How well do first-principles methods describe C6H12O2 (P-1)?

Volume. Calculations give 8.391 Å³/atom with HSE06+D3, 8.12 Å³/atom with r2SCAN+rVV10, 8.161 Å³/atom with rVV10, 8.204 Å³/atom with r2SCAN+D3(BJ), 8.641 Å³/atom with HSE06+D3(BJ), 8.127 Å³/atom with PET-OMAD-S+D3(BJ) (machine-learned potential) and 8.314 Å³/atom with r2SCAN+D3(BJ)-ATM. In the lab it is 8.85 Å³/atom (150 K, diffraction).